HISS gives Sb3GaN4 in P3m1, #156 an average DOS within approximately ±0.2 eV of the Fermi level of 0.259 states/eV per atom.
PBEsol gives Pt3S8 in R-3, #148 an average DOS within approximately ±0.4 eV of the Fermi level of 0.502 states/eV per atom and a maximum zone-centre vibrational frequency of the computational cell of 444.2 cm^-1.
r2SCAN predicts that NiMn2Cr in Fm-3m, #225 (+3.6% biaxial strain in the (001) plane) has a magnetic moment per atom of 3.01 μB/atom.
r²SCAN+D3(BJ) predicts that Hf2Se3Te in P3m1, #156 has a volume per atom of 26.6 Å3/atom.
PBEsol predicts that RbKPtF6 in P312 has an isotropic shear modulus μ (Hill approximation) of 6.85 GPa, a VRH Young's modulus of 18.13 GPa, a second-order elastic constant C11 of 34.46 GPa, a second-order elastic constant C12 of 21.40 GPa and a second-order elastic constant C13 of 11.50 GPa.
PBEsol gives MgHgS2 in R-3m (at 4 GPa) a volume per atom of 22.0 Å3/atom.
rVV10 predicts that InSbS4 in P2/m (-0.5% uniaxial strain along [010]) has a strain energy of 0.175 meV atom⁻¹ and a σ_uniaxial (tensile > 0) of -0.477 GPa.
HSE06 gives Sn5C in P-6m2, #187 an average DOS within approximately ±0.4 eV of the Fermi level of 0.242 states/eV per atom.
r2SCAN predicts that cobalt monoboride (CoB) in Pnma, #62 (+3% biaxial strain in the (010) plane) has a unit cell dimension a of 5.267 Å, a b of 2.965 Å, a cell length c of 3.998 Å, a mass per unit volume of 7.420 g/cc, a nearest-neighbor distance averaged over all atoms of 1.956 Å and a shortest B nearest-neighbour distance of 1.813 Å. Experimentally, CoB (Pnma) has a = 5.243, b = 3.037, c = 3.948 Å (diffraction, on the paper's own axes). Experimentally, unstrained CoB (Pnma) has a density of 7.25 g/cm³ (291 K).
r2SCAN predicts that Ba4In5GaSi2 in Imm2 has an average DOS within approximately ±0.4 eV of the Fermi level of 0.465 states/eV per atom and a maximum zone-centre vibrational frequency of the computational cell of 260.5 cm^-1.
r2SCAN predicts that CaMnF6 in R-3 (+1% biaxial strain in the (0001) plane) (remark: without LO-TO splitting) has an ω_max(Γ) of 632 cm^-1.
HSEsol predicts that C54 TiSi2 in Fddd has an average DOS within approximately ±0.2 eV of the Fermi level of 0.284 states/eV per atom.
PBEsol gives D019 Fe3Sn in P63/mmc (+1.8% shear strain between [11-20] and [0001]) a magnetic moment per atom of 1.64 μB/atom. When unstrained Fe3Sn (P63/mmc) is measured, the saturation moment per atom is 1.7 μB (single crystal, 2 K, SQUID magnetometry).
TASK predicts that IrNbHf2O8 in Cmm2, #35 has a calculated smallest valence-to-conduction band gap at the same k-point of 1.288 eV.
r2SCAN predicts that PtTa in P4/mmm, #123 has a lowest zone-center optical phonon frequency (negative if imaginary) of 114.6 cm^-1.
HSE06 predicts that BaSr4N2Te2 in C2/m has a volume per atom of 31.8 Å3/atom.